Calculated properties

We ran DFT (r2SCAN) on MgAg4Ga3 (C2/m) and found that its width of the photon-energy range with hyperbolic dispersion is 0.00 eV and its interband ε$_2$ averaged over 800–2500 nm is 54.
We ran DFT (r2SCAN) on type III KGdP$_4$O$_{12}$ and found that its average QTAIM atomic volume of K is 19.9 Å3, its average QTAIM atomic volume of Gd is 14.1 Å3, its average QTAIM atomic volume of P is 2.9 Å3 and its average QTAIM atomic volume of O is 16.2 Å3.
When TiCuZnGa (Pmmm) is calculated with DFT (r2SCAN), the real permittivity ε′ at 633 nm is 1.5 and the imaginary part of the relative permittivity at 633 nm is 12.
When La$_3$NbO$_4$S$_3$ (Pna2$_1$) is calculated with r²SCAN shifted to the HSE06 gap, the refractive index at 589 nm for light polarized along a is 2.52, the index of refraction along b at a wavelength of 589 nm is 2.47 and the n (E ∥ c, λ = 589 nm) is 2.50.
When La2FeCo3 (Cmcm) is calculated with DFT (r2SCAN), the Fe 3d electron count per atom (filled states) is 6.6 and the E$_F$-referenced center of mass of the occupied Fe 3d partial DOS is -2.76 eV.
When NaCe$_5$Te$_8$ (I$\bar{4}$) is calculated with r²SCAN+rVV10, the average QTAIM atomic volume of Na is 10.0 Å3, the average QTAIM atomic volume of Ce is 22.3 Å3 and the average QTAIM atomic volume of Te is 40.0 Å3.
When Y$_3$InP (Pnma) is calculated with r²SCAN+rVV10, the V$_{zz}$(In) is 14.5 ×10²¹ V/m², the In-site field-gradient asymmetry parameter is 0.27, the In quadrupolar coupling constant C$_Q$ (absolute value) is 271 MHz, the highest-frequency In NQR line is 44.9 MHz, the V$_{zz}$(P) is 0.90 ×10²¹ V/m² and the P-site field-gradient asymmetry parameter is 0.11.
When Sc$_2$Zn$_3$In$_3$ (Pmmm) is calculated with DFT (r2SCAN), the imaginary dielectric function ε$_2$ (interband only) at 0.5 eV is 28, the imaginary dielectric function ε$_2$ (interband only) at 0.75 eV is 24, the imaginary dielectric function ε$_2$ (interband only) at 1 eV is 24, the imaginary dielectric function ε$_2$ (interband only) at 1.25 eV is 24, the imaginary dielectric function ε$_2$ (interband only) at 1.5 eV is 26 and the imaginary dielectric function ε$_2$ (interband only) at 2 eV is 30.
We ran r²SCAN+U on Be3Fe4Si3O12Se (P2) and found that its calculated volume deformation potential of the minimum direct band gap is 1.15 eV, its logarithmic volume derivative of the magnetic moment is 0.06 and its bulk modulus (K) is 127 GPa.
When CaIrZnGe$_2$ (I$\bar{4}$m2) is calculated with DFT (r2SCAN), the second-order elastic constant C$_{11}$ is 153 GPa, the second-order elastic constant C$_{12}$ is 58.5 GPa, the second-order elastic constant C$_{13}$ is 76.6 GPa, the second-order elastic constant C$_{33}$ is 159 GPa, the second-order elastic constant C$_{44}$ is 45.5 GPa and the second-order elastic constant C$_{66}$ is 21.7 GPa.
Measurements on SrRu2O6 (P-31m) find a band gap of 0.4 eV (single crystal, 10 K, Ru L3 RIXS). We ran hybrid DFT (HSE06) on SrRu2O6 (P63/mcm) and found that its calculated band gap is 2.34 eV.
We ran DFT (r2SCAN) on Li2Pd2Cd2InSn (P-4m2) and found that its real permittivity ε′ at 633 nm is -3.6 and its imaginary part of the relative permittivity at 633 nm is 8.3.